DFT results

1. triclinic BiTi11Mg6O30 [P1, #1]: OFR2 (remark: doubtful) calculated widest gap near the Fermi level 1.261 eV
2. monoclinic ordered Sn0.5Si2.5N4 [Pm, #6], boron substitutional on silicon (site 5 of 5), 1 in 10: GGA-PBEsol (remark: doubtful: the moment doesn't fit the electron count, so bands are partly filled on this k-mesh) calculated widest gap near the Fermi level 2.756 eV, calculated gap between filled and empty levels 0.000 eV
3. Lu2Si2O7 [C2/m], La substituting for Lu, 1 in 6: r²SCAN calculated widest gap near the Fermi level 5.353 eV, calculated gap between filled and empty levels 5.353 eV; vs observed: undoped Lu2Si2O7 (C2/m): optical gap = 7.15 eV (10 K, exciton peak in synchrotron VUV luminescence excitation)
4. monoclinic Lu3Y2LaO9 [Cm, #8], neutral oxygen monovacancy (next to 2 La and 2 Lu), 30-atom cell: HSE calculated widest gap near the Fermi level 3.454 eV, calculated gap between filled and empty levels 1.320 eV
5. tetragonal Au2BaO2 [I41/amd, #141], neutral barium monovacancy, 30-atom cell: HSE calculated widest gap near the Fermi level 2.388 eV, calculated gap between filled and empty levels 0.061 eV
6. hexagonal BN [P-6m2, #187], neutral nitrogen monovacancy (site 1 of 2), 48-atom cell: rVV10 calculated widest gap near the Fermi level 2.275 eV, calculated gap between filled and empty levels 0.055 eV; vs observed: undoped BN (P-6m2): optical gap = 6.04 eV (deep-UV cryogenic micro-photoluminescence of the exciton)
7. monoclinic ZnCd5S5Te [Cm, #8], chlorine substitutional on sulfur (site 3 of 5), 1 in 15: r2SCAN+D3(BJ)-ATM calculated widest gap near the Fermi level 0.882 eV, calculated gap between filled and empty levels 0.000 eV
8. hexagonal Mo6CaTe6 [P-6, #174], neutral calcium antisite on the molybdenum site (site 1 of 2), 26-atom cell: HSE calculated widest gap near the Fermi level 0.754 eV, calculated gap between filled and empty levels 0.754 eV
9. orthorhombic SnTe [Pnma, #62]: r²SCAN calculated widest gap near the Fermi level 0.335 eV, calculated gap between filled and empty levels 0.335 eV; vs observed: SnTe (rock salt, Fm-3m): band gap = 0.18 eV
10. orthorhombic SnCd2O4 [Pbam, #55], beryllium substitutional on tin, 1 in 4: GGA-PBEsol (remark: doubtful) calculated widest gap near the Fermi level 0.234 eV
11. delafossite GaCuO2 [R-3m, #166], sulfur substitutional on oxygen, 12.5% S: DSH calculated widest gap near the Fermi level 3.104 eV, calculated gap between filled and empty levels 3.104 eV; vs observed: undoped GaCuO2 (R-3m): band gap = 2.55 eV (powder, optical absorption)
12. trirutile VTa2O6, silicon substitutional on oxygen (site 1 of 2), 1 in 24: HSE (remark: not the ground state) calculated widest gap near the Fermi level 0.834 eV, calculated gap between filled and empty levels 0.834 eV, net spin moment of the cell 10 μB, largest spin moment on one atom 2.322 μB